tetragonal Mn$_{3}$Ge
functional: r2SCAN meta-GGA
remark: not the ground state
lowest zone-centre optic mode frequency (negative when imaginary): 209.0 cm^-1

NiB (P63/mmc)
functional: r2SCAN meta-GGA
cell volume per atom: 8.4 Å³/atom
experiment: NiB (Cmcm): volume = 8.02 Å³/atom (diffraction)

theta-TaN (P-6m2), -1.5% biaxial strain in the (10-10) plane
functional: r2SCAN meta-GGA
cell volume per atom: 10.5 Å³/atom
experiment: unstrained TaN (P-6m2): volume = 10.78 Å³/atom (diffraction)

rubidium potassium tungsten sulfide (RbK2WS4) (No. 121)
functional: r2SCAN meta-GGA
cell volume per atom: 29.7 Å³/atom

Ba2CaF6 (Immm)
functional: DFT (PBEsol)
bulk modulus B: 67 GPa

2-MnP$_{4}$, +1% isotropic strain within the (010) plane
functional: HSE06 hybrid DFT
computed energy gap: 1.58 eV
experiment: unstrained MnP4 (monoclinic 8-layer (8L), C2/c): band gap = 0.28 eV (single crystal, thermal gap, twice the resistivity activation energy, resistivity vs temperature)

MgSc$_{2}$SiO$_{6}$ (R-3, no. 148)
functional: SCAN+rVV10
E$_{f}$: -3.45 eV/atom

TiSHI (R3m, no. 160)
functional: TASK
CBM effective mass: 1.29 m_0

HfNb$_{3}$C$_{2}$P$_{2}$ (P3m1, no. 156)
functional: DFT-LDA
computed energy gap: 0.00 eV

TaW$_{2}$Mo$_{3}$ (P4/mmm, no. 123)
functional: MS-B86bl
E$_{f}$: -0.10 eV/atom

TiNbWAg (Pmmm, no. 47), with the lattice vectors of TiNbWRu
functional: PBEsol+DMFT
highest long-lived on-site d-electron moment in the paramagnetic (PM) phase: 0.129 μ_B
highest instantaneous on-site magnetic moment of the d electrons: 1.741 μ_B
m*/m$_{band}$: 1.106

Sn2GeSi (P3m1)
functional: BEEF-vdW
E$_{f}$: 0.15 eV/atom

CsMgP (P4/nmm)
functional: r2SCAN meta-GGA
calculated density: 3.562 g cm⁻³
mean nearest-neighbour distance: 2.960 Å
lattice parameter a: 4.514 Å
cell parameter along the c axis: 8.612 Å
mean distance d$_{avg}$ of the 13 nearest atoms from the Cs site: 3.851 Å

NiPtGe (F-43m), on the lattice of PdPtGe
functional: SCAN
near-Fermi-level density of states (DOS, window half-width ≈ 0.2 eV): 0.391 states/eV per atom
mean magnitude of the group velocity on the Fermi surface: 6.659 10⁵ m/s
electron spin polarization in an energy window around E$_{F}$: 26.26 %
maximum site-projected spin moment: 0.425 μ_B

BaAuZn$_{2}$Si (I4mm, no. 107)
functional: DFT (PBEsol)
near-Fermi-level density of states (DOS, window half-width ≈ 0.2 eV): 0.369 states/eV per atom
Hill-averaged shear modulus G$_{H}$: 34.23 GPa
VRH-averaged elastic modulus E: 88.86 GPa
stiffness matrix element C11: 122.3 GPa
stiffness matrix element C12: 34.15 GPa
stiffness matrix element C13: 60.42 GPa

YSc$_{3}$C$_{2}$Te$_{2}$ (P3m1, no. 156)
functional: SevenNet-0 (machine-learned potential)
remark: without LO-TO splitting
highest phonon wavenumber at q = 0 (without LO–TO splitting): 420 cm^-1

tetragonal SrCuO$_{2}$
functional: r2SCAN meta-GGA
cell volume per atom: 13.2 Å³/atom

LiScTe$_{2}$ (R-3m, no. 166)
functional: DFT (PBEsol)
E$_{f}$: -1.19 eV/atom

InGa3BAs5 (R3m)
functional: DFT (PBEsol)
computed energy gap: 0.00 eV

KAlSeTe (I2$_{1}$2$_{1}$2$_{1}$, no. 24)
functional: r2SCAN meta-GGA
cell volume per atom: 32.7 Å³/atom

RuCu$_{5}$ (Cmmm, no. 65)
functional: MACE-MPA-0 (machine-learned potential)
lowest zone-centre optic mode frequency (negative when imaginary): 129.7 cm^-1

SrPtO$_{3}$ (P6$_{3}$22, no. 182)
functional: rMS-RPBEl
harmonic mean of the directional hole effective masses: 2.344 m_0

Nb2MnVPt4 intermetallic (No. 65)
functional: MS-B86bl
total magnetic moment per atom: 0.45 μ_B/atom

Ba$_{2}$TaSnO$_{6}$ (P4/mmm, no. 123), external pressure of 4 GPa
functional: DFT (PBEsol)
cell volume per atom: 13.9 Å³/atom